Crystal & Symmetry & Case & Theory & Result & measured \\
\hline
KBiIrO6 & P312 & - & r²SCAN & formation enthalpy -1.0 eV per atom & - \\
Li3Co2Pt7Ga4 & P4/nmm & - & GGA-PBEsol & mean atomic volume 13 Å^3/atom & - \\
ZrTiWS$_{7}$ & Pmma, no. 51 & - & r2SCAN+rVV10 & mean atomic volume 24 Å^3/atom & - \\
Y$_{3}$Cu$_{5}$ & Cmcm, no. 63 & - & r²SCAN & density 6.47 g/cm^3; energy relative to competing phases 6 meV per atom; cohesion energy 4.22 eV per atom; density of states at the Fermi level 0.62 per eV per atom & - \\
BiOS & P2$_{1}$/m, no. 11 & no spin & r2SCAN+rVV10 & theoretical band-gap energy 1.1 eV & - \\
AgAl$_{3}$As$_{2}$Se$_{2}$ & P$\bar{4}$m2, no. 115 & - & r²SCAN & formation enthalpy -0.7 eV per atom & - \\
MgHg$_{2}$CoTe$_{4}$ & I$\bar{4}$2m, no. 121 & - & r2SCAN+rVV10 & largest atom-resolved magnetic moment 2.31 Bohr magnetons; μ_0M_s 0.00 T; ferromagnetic stabilization energy relative to the lowest competing magnetic order -28 meV per magnetic atom & - \\
LaHfO & P$\bar{3}$, no. 147 & - & r²SCAN & density 9.61 g/cm^3; energy relative to competing phases 59 meV per atom; cohesion energy 6.36 eV per atom; density of states at the Fermi level 0.56 per eV per atom & - \\
BaGeO$_{2}$ & P$\bar{1}$, no. 2 & - & HSE & theoretical band-gap energy 0.4 eV & - \\
BaCoTe3 & P21/m & - & r²SCAN & density 6.11 g/cm^3; energy relative to competing phases 86 meV per atom; cohesion energy 3.58 eV per atom; density of states at the Fermi level 0.38 per eV per atom & - \\
CPN$_{3}$ & P6$_{3}$/mmc, no. 194 & - & r2SCAN+rVV10 & net spin moment 0.0 Bohr magnetons per atom & - \\
niobium monofluoride (NbF) & C2/m, no. 12 & - & r²SCAN & formation enthalpy -2.0 eV per atom & - \\
silica (SiO$_{2}$) & Pnma, no. 62 & - & HSE & theoretical E$_{g}$^dir 7.62 eV & SiO2 (P42/mnm): optical gap = 8.75 eV (single crystal, 290 K, optical absorption threshold) \\
tantalum dioxide (TaO$_{2}$) & P2$_{1}$/c, no. 14 & - & HSE & theoretical band-gap energy 0.9 eV & TaO2 (P42/mnm): band gap = 0.3 eV (film, spectroscopic ellipsometry) \\
CuMgCdInSe$_{4}$ & I$\bar{4}$, no. 82 & - & r2SCAN+rVV10 & formation enthalpy -0.8 eV per atom & - \\
Li$_{8}$Mn$_{3}$Sn$_{4}$O$_{15}$ & Cm, no. 8 & - & r2SCAN+U & net spin moment 0.0 Bohr magnetons per atom & - \\